DFT results

Compound  Space group  System  Functional  Remark  Result  measured
chalcopyrite AgInS2  -  r2SCAN-optimized structure  PBEsol-1/2  -  theoretical E_gap 1.77 eV  band gap 1.87 eV (300 K)
face-centered cubic Ir  -  -  optB86b-vdW  -  compression modulus 368 GPa  bulk modulus 339 GPa (fcc, high-pressure powder XRD)
paratellurite (TeO2)  -  -  r2SCAN+D3  of the electrons alone, at long wavelengths  index of refraction 2.26; Δn 0.147  refractive index 2.26 (at 633 nm), size of the birefringence 0.16 (paratellurite, single crystal, at 589 nm)
chalcopyrite ZnSnP2  -  -  vdW-DF-cx  -  a 5.637 Å; unit-cell parameter c 11.314 Å  a = 5.65, c = 11.3 Å
tetragonal Gd1 Rh2 Si2  I4/mmm, tetragonal  -  optB88-vdW  -  m_spin(Gd) 7.00 μ_B  -
cubic Si3N4  -  -  DFT-PBEsol  -  longitudinal acoustic velocity (v_L) 12.7 km s⁻¹; transverse speed of sound 7.95 km s⁻¹; Debye temperature θ_D 1275 K  longitudinal speed of sound 12.55 km/s (cubic spinel (gamma), ceramic, Brillouin scattering), transverse speed of sound 7.84 km/s (cubic spinel (gamma), ceramic, Brillouin scattering); Si3N4 (phase not stated): Debye temperature 1150 K
sillenite-type Bi12GeO20  -  -  DFT (LDA)  -  V/N 15.1 Å³ per atom  volume 15.82 Å³/atom (diffraction)
K2Si4O9 wadeite  -  -  MS2  -  E_f -2.68 eV atom⁻¹  K2Si4O9 (triclinic, P-1): formation enthalpy -4315.8 kJ/mol, or -2.982 eV/atom (298 K)
yttrium gallium garnet (Y3Ga5O12)  -  r2SCAN-optimized structure  CAM-B3LYP  -  theoretical direct band gap 8.53 eV  optical gap 5.5 eV (295 K, absorption onset)
monoclinic F5 Nb1  C2/m, monoclinic  -  vdW-DF-cx  -  V/N 15.5 Å³ per atom  volume 14.72 Å³/atom (diffraction)
Na2Ti3O7  P21/m  -  MACE-MPA-0 (a learned potential that was trained on PBE), at its own relaxed structure and not DFT's  -  E_f -2.70 eV atom⁻¹  formation enthalpy -3479.8 kJ/mol (monoclinic, 298.15 K)
monoclinic Ce1 Cl1 Mo1 O4  Pc, monoclinic  -  optB86b-vdW  -  net magnetic moment μ 0.12 μB per atom  -